Computed values

r2SCAN+SOC predicts that a Ba atom occupying an Y lattice site (15-fold site) in Y5Si3 (P63/mcm, hexagonal) (1 in 20) has a density of states within about 0.4 eV of the Fermi level of 0.586 states/eV per atom.
DFT-PBEsol predicts that a neutral Zn-on-Sc antisite in Mg4ScZn5 (P4/mmm) (40-atom cell) has a density of states within about 0.4 eV of the Fermi level of 0.379 states/eV per atom.
BEEF-vdW predicts that FeRh4ZnSnPb (I-4m2, tetragonal) has a density of states within about 0.4 eV of the Fermi level of 0.615 states/eV per atom, a spin polarisation near the Fermi level of -50.86 % and a largest spin moment on one atom of 3.085 μB.
DFT-HSE06 predicts that a Sn atom occupying a Ti lattice site (3-fold site) in Ti8C5 (R-3m, rhombohedral) (1 in 16) has a density of states within about 0.4 eV of the Fermi level of 0.314 states/eV per atom.
DFT-r2SCAN predicts that a Ga atom occupying a Ta lattice site in ditantalum silicide (Ta2Si) (I4/mcm, tetragonal) (1 in 16) has a density of states within about 0.4 eV of the Fermi level of 0.510 states/eV per atom.
MS-B86bl predicts that a N atom occupying a S lattice site in TiPtSTe3 (P3m1, trigonal) (1 in 4) has a density of states within about 0.4 eV of the Fermi level of 0.336 states/eV per atom, a net spin moment of the cell of 0.000 μB and a largest spin moment on one atom of 0.000 μB.
v2-sregTM gives ordered InP0.5Sb0.5 (P-3m1, trigonal) a density of states within about 0.4 eV of the Fermi level of 0.423 states/eV per atom.
r2SCAN+SOC predicts that neutral interstitial Sb in ordered In0.75Ga0.25Sb (C2, monoclinic) (24-atom cell) (remark: doubtful: a label or description may not fit the structure that was computed) has a density of states within about 0.4 eV of the Fermi level of 0.399 states/eV per atom.
optB88-vdW gives a Zn atom occupying a Ti lattice site in TiAl2 (I41/amd, tetragonal) (1 in 8) a density of states within about 0.4 eV of the Fermi level of 0.470 states/eV per atom.
r2SCAN+SOC predicts that a Bi atom occupying a Ti lattice site in HfTi4N4 (I4/m, tetragonal) (1 in 16) has a density of states within about 0.4 eV of the Fermi level of 0.449 states/eV per atom.
DFT-r2SCAN predicts that MnGa4 (R-3m, rhombohedral) has a density of states within about 0.4 eV of the Fermi level of 0.246 states/eV per atom and a largest spin moment on one atom of 1.964 μB. In experiments on MnGa4 (Im-3m), the ordered moment is 0.8 μB (for Mn, at 1.5 K, by neutron powder diffraction, on a polycrystal).
DFT-HSE06 predicts that a K atom occupying a Sr lattice site in ordered SrPd2In1.5Ga0.5 (P-4m2, tetragonal) (1 in 8) has a density of states within about 0.4 eV of the Fermi level of 0.391 states/eV per atom.
r2SCAN+SOC gives Sr2Zn4Ga3Ge (C222) a density of states within about 0.4 eV of the Fermi level of 0.336 states/eV per atom.
r2SCAN+SOC predicts that BaAg2Sn2 (I4/mmm) has a density of states within about 0.4 eV of the Fermi level of 0.373 states/eV per atom.
r2SCAN+rVV10 predicts that a Hf atom occupying a Sc lattice site in MgScNiCu (F-43m, cubic) (1 in 8) has a density of states within about 0.4 eV of the Fermi level of 0.620 states/eV per atom.
DFT-HSE06 gives a neutral In antisite on the vanadium site (3-fold site) in V3InC2 (P63/mmc, hexagonal) (48-atom cell) a density of states within about 0.4 eV of the Fermi level of 0.405 states/eV per atom.
DFT-PBEsol predicts that an In atom occupying a Sn lattice site in ScFe2SnO6 (R3, rhombohedral) (1 in 4) has a density of states within about 0.4 eV of the Fermi level of 0.639 states/eV per atom, a spin polarisation near the Fermi level of 2.28 %, a net spin moment of the cell of 0.295 μB and a largest spin moment on one atom of 3.490 μB.
DFT-PBEsol predicts that ReMoB4 (Cm, monoclinic) has a density of states within about 0.4 eV of the Fermi level of 0.247 states/eV per atom.
DFT-r2SCAN gives Cs2IrCl4Br2 (I4/mmm, tetragonal) a density of states within about 0.4 eV of the Fermi level of 0.544 states/eV per atom, a spin polarisation near the Fermi level of -56.50 % and a largest spin moment on one atom of 0.565 μB.
DFT-PBEsol gives a Mo atom occupying a Hf lattice site in ordered Hf0.5Zr0.25Ti0.25N (R-3m, rhombohedral) (1 in 8) a density of states within about 0.4 eV of the Fermi level of 0.348 states/eV per atom.
DFT-r2SCAN gives a Ga atom occupying a Zn lattice site (site 1 of 2) in ordered Mg0.2Zn0.8 (C2/m, monoclinic) (1 in 24) (remark: doubtful) a density of states within about 0.4 eV of the Fermi level of 0.283 states/eV per atom.
WC predicts that ordered Hf0.375Zr0.5Ti0.125N (Cm, monoclinic) has a density of states within about 0.4 eV of the Fermi level of 0.334 states/eV per atom.
DFT-r2SCAN predicts that Rh3Ru5 (P2/m) has a density of states within about 0.4 eV of the Fermi level of 1.023 states/eV per atom.
DFT (LDA) gives Y3O (P6322, hexagonal) a density of states within about 0.4 eV of the Fermi level of 1.153 states/eV per atom.
DFT-HSE06 gives Sc2FeCo3 (R-3m, rhombohedral) a density of states within about 0.4 eV of the Fermi level of 0.409 states/eV per atom, a spin polarisation near the Fermi level of -33.49 % and a largest spin moment on one atom of 2.915 μB.
HISS predicts that V3WIr4 (Imm2, orthorhombic) has a density of states within about 0.4 eV of the Fermi level of 0.199 states/eV per atom.
DFT-PBEsol predicts that a neutral vacant Sr site in Sr2MgIr3Sb4 (P-4m2, tetragonal) (30-atom cell) has a density of states within about 0.4 eV of the Fermi level of 0.571 states/eV per atom.
DFT-HSE06 gives neutral interstitial Ba in ordered Ba0.5Sr0.5Zn (P4/mmm, tetragonal) (32-atom cell) a density of states within about 0.4 eV of the Fermi level of 0.647 states/eV per atom.
MGGAC gives an As atom occupying a S lattice site (next to 1 Mo and 2 Nb) in Nb2MoVS8 (Pmm2, orthorhombic) (12.5% As) a density of states within about 0.4 eV of the Fermi level of 0.402 states/eV per atom, a spin polarisation near the Fermi level of -18.85 %, a net spin moment of the cell of 2.105 μB and a largest spin moment on one atom of 1.366 μB.
DFT-HSE06 predicts that TaMo2MnRu2 (I4/mmm, tetragonal) has a density of states within about 0.4 eV of the Fermi level of 0.588 states/eV per atom.
r2SCAN+SOC gives Cr3Si-type Nb3Si a density of states within about 0.4 eV of the Fermi level of 1.027 states/eV per atom.
HISS predicts that a neutral Pd antisite on the Y site in YScPd2 (Fm-3m, cubic) (32-atom cell) has a density of states within about 0.4 eV of the Fermi level of 0.485 states/eV per atom.